DFT results

chalcopyrite LiInS2 in I-42d by PET-OMat-S (machine-learned potential) => heat of formation -0.96 eV/atom
anatase titanium dioxide, +4.5% [110]/[001] shear strain by PBEsol => average ε∞ 6.720, direction-averaged n(0) 2.592; vs measured: unstrained TiO2 (anatase, I41/amd): electronic permittivity 6.25 (at 600 nm), refractive index 2.554 (at 589 nm)
potassium hexafluorostannate (K2SnF6) in P-3m1 by PBEsol => calculated band-gap energy 5.26 eV
WS2, sheet, on the lattice of WSe2 by PBE => E_vac − E_CBM 4.57 eV
AlSe3Y in R3c by PBEsol (remark: doubtful: it includes the strain energy of another functional's geometry) => heat of formation -1.26 eV/atom
InNaO in P4/mmm, +1.5% (110) biaxial strain by PET-MAD-S 1.6 (machine-learned potential) => mean atomic volume 16.7 Å3/atom
CoPd in Pm-3m by r2SCAN => magnetization M 1.20 μB per atom; vs measured: CoPd (phase not stated): saturation moment per atom 1.16 μB
graphite (C) in P63/mmc, +0.5% biaxial strain in the (0001) plane by r²SCAN+rVV10 => strain energy per atom 1.422 meV atom⁻¹, mean in-plane normal stress in the tension-positive convention 6.345 GPa
CoLiO4Os in P4_122 by PBE+U => mean atomic volume 11.0 Å3/atom
CuAlTi2O6 in R3, +2.4% biaxial strain in the (0001) plane by r2SCAN (remark: doubtful) => static relative permittivity 30.6
GaAlP2 in P-4m2, -1.5% uniaxial strain along [100] by PBEsol => static relative permittivity 11.6
YSbO4 in I41/amd by PBEsol (remark: doubtful) => hole eff. mass (directional harmonic avg.) 1.734 mₑ
Pt3Si5Ti2Zr2 in C2 by PET-OMat-S (machine-learned potential) => heat of formation -0.58 eV/atom
2H-chromium diselenide, -1% (0001) biaxial strain by GW (G₀W₀@PBE) => calculated band-gap energy 1.00 eV; vs measured: CrSe2 (1H (trigonal prismatic) monolayer, P63/mmc): band gap 0.75 eV (monolayer, film, nanostructure, scanning tunneling spectroscopy)
KSrCO3F in P-6m2, +4.5% uniaxial strain along [0001], other dimensions held by CHGNet 0.3.0 (machine-learned potential) => strain energy per atom 7.396 meV atom⁻¹, uniaxial stress (+ tensile, − compressive) 2.822 GPa
GaIn2P3 in P3m1 by PBE => single-crystal elastic constant C33 129.7 GPa, single-crystal elastic constant C44 31.50 GPa, VRH Poisson's ratio 0.265, empirical-model Hv 5.340 GPa, polycrystalline P-wave velocity 5.001 km/s, transverse sound velocity vt of the polycrystalline aggregate 2.829 km/s